TlLu(CO3)2 [C2/c, monoclinic]; PBE0; net magnetic moment μ 0.0 Bohr magnetons per atom
BaHgTe2 [Pnma, orthorhombic]; r²SCAN+rVV10; net magnetic moment μ 0.0 Bohr magnetons per atom
KYGeS4 [P21, monoclinic]; r²SCAN+rVV10; net magnetic moment μ 0.0 Bohr magnetons per atom
CrB-type strontium monosilicide; r²SCAN; density ρ 3.47 g/cm3; energy of cohesion 3.78 eV atom⁻¹; DOS at E_F 0.28 per eV per atom; vs experiment: density 3.39 g/cm³ (CrB type (CaSi isotype), single crystal)
Ti2Ta3C3N2 [R3m, rhombohedral]; r²SCAN; calculated band gap 0.0 eV
YSCl [Pmmn]; r²SCAN+rVV10; average volume per atom 26 Å3/atom
Yb3SbN [Pm-3m, cubic]; r²SCAN; calculated band gap 0.0 eV
BaNiN [Cmcm]; r²SCAN; average volume per atom 21 Å3/atom; vs experiment: BaNiN (Pnma): volume 19.89 Å³/atom (diffraction)
SrH2 [P63/mmc]; r²SCANh; formation energy -0.6 eV atom⁻¹; vs experiment: SrH2 (Pnma): formation enthalpy -179.9 kJ/mol, or -0.6215 eV/atom (298 K)
LaRh4In4 [P4/nmm, tetragonal]; r²SCAN; density ρ 9.53 g/cm3; DOS at E_F 0.42 per eV per atom
CsRb2As [Fm-3m, cubic]; AFQMC on cohesion (against r²SCAN+rVV10); AFQMC correction to the cohesive energy -0.11 eV atom⁻¹
Ni8Bi8SI [P4, tetragonal]; GGA-PBE; average volume per atom 23 Å3/atom; vs experiment: volume 22.27 Å³/atom (293 K, diffraction)
Ca3PbHfO6 [R-3c]; r²SCAN; density ρ 6.36 g/cm3; energy relative to competing phases 219 meV per atom; energy of cohesion 5.79 eV atom⁻¹
orthorhombic inverse perovskite Ca3SiO [Pnma, orthorhombic]; GGA-PBE; average volume per atom 21 Å3/atom; vs experiment: volume 20.98 Å³/atom (diffraction)
SrBi2 [Cmcm]; r²SCAN; formation energy -0.7 eV atom⁻¹
lanthanum monobismuthide [Fm-3m, cubic]; GGA-PBE; average volume per atom 37 Å3/atom
NbBS [P-3m1, trigonal]; r²SCAN+rVV10; formation energy -1.1 eV atom⁻¹
Heusler Ni2TaGa; r²SCAN; G-modulus 51 GPa; Young modulus 142 GPa
Cs2KSi2O3(OH)5 [Cm, monoclinic]; r²SCAN; formation energy -2.0 eV atom⁻¹
EuZr2NbN4 [P63/mmc, hexagonal]; r²SCAN (remark: the magnetic order is undecided); net magnetic moment μ 0.9 Bohr magnetons per atom
SrSiOS2 [P21, monoclinic]; r²SCAN; average volume per atom 24 Å3/atom
RbLiAu2Te2 [Cmme, orthorhombic]; HSE; calculated band gap 1.9 eV
Mg2Al2SbN5 [P21]; r²SCAN; density ρ 4.04 g/cm3; energy relative to competing phases 2 meV per atom; energy of cohesion 4.68 eV atom⁻¹
YCuAsH [P3m1]; GGA-PBE; formation energy -0.8 eV atom⁻¹